{"formula": "CGeV₂ MAX phase", "xc": "BEEF-vdW", "remark": "without LO-TO splitting", "top optical phonon [cm-1]": 670}
{"formula": "Cl₅KPb₂", "sg": "P2₁/c", "xc": "r²SCAN+D4", "remark": "it relaxed far from the starting structure; without LO-TO splitting", "top optical phonon [cm-1]": 218}
{"formula": "NaI", "sg": "Fm-3m", "observed": "NaI (Fm-3m): highest zone-centre phonon 115 cm⁻¹ (film, far-infrared transmission)", "xc": "OFR2", "remark": "without LO-TO splitting", "top optical phonon [cm-1]": 120}
{"formula": "Ag₂O₄W", "sg": "Pnn2", "observed": "Ag2O4W (Fd-3m): highest zone-centre phonon 912 cm⁻¹ (powder, micro-Raman)", "xc": "LDA", "remark": "without LO-TO splitting", "top optical phonon [cm-1]": 880}
{"formula": "Bi₂MnTe₄", "sg": "R3̄m", "xc": "PET-OMat, harmonic, on a structure that the potential relaxed and DFT didn't", "remark": "without LO-TO splitting", "top optical phonon [cm-1]": 143}
{"formula": "zircon-type O₄PTm", "observed": "highest zone-centre phonon 1065 cm⁻¹ (single crystal, 295 K, polarised Raman scattering)", "xc": "HSEsol", "remark": "without LO-TO splitting", "top optical phonon [cm-1]": 1101}
{"formula": "CsCl-type BrCs", "sg": "Pm3̄m", "observed": "highest zone-centre phonon 76.39 cm⁻¹ (measured phonon dispersion)", "xc": "MS2", "remark": "without LO-TO splitting", "top optical phonon [cm-1]": 66}
{"formula": "rock-salt PbTe", "sg": "Fm-3m", "observed": "highest zone-centre phonon 31.69 cm⁻¹ (300 K, zone-centre TO phonon)", "xc": "MS2", "remark": "without LO-TO splitting", "top optical phonon [cm-1]": 42}
{"formula": "bromargyrite (AgBr)", "observed": "highest zone-centre phonon 79 cm⁻¹ (290 K, far-infrared reflection)", "xc": "BEEF-vdW", "remark": "without LO-TO splitting", "top optical phonon [cm-1]": 66}
{"formula": "B1 CaSe", "observed": "highest zone-centre phonon 168 cm⁻¹ (single crystal, infrared reflection)", "xc": "PET-MAD, harmonic, on a structure that the potential relaxed and DFT didn't", "remark": "without LO-TO splitting", "top optical phonon [cm-1]": 178}
{"formula": "trigonal F₆Li₂Zr", "xc": "HSE06+D3", "remark": "without LO-TO splitting", "top optical phonon [cm-1]": 592}
{"formula": "AlCTa₂ MAX phase", "xc": "PET-MAD, harmonic, on a structure that the potential relaxed and DFT didn't", "remark": "without LO-TO splitting", "top optical phonon [cm-1]": 607}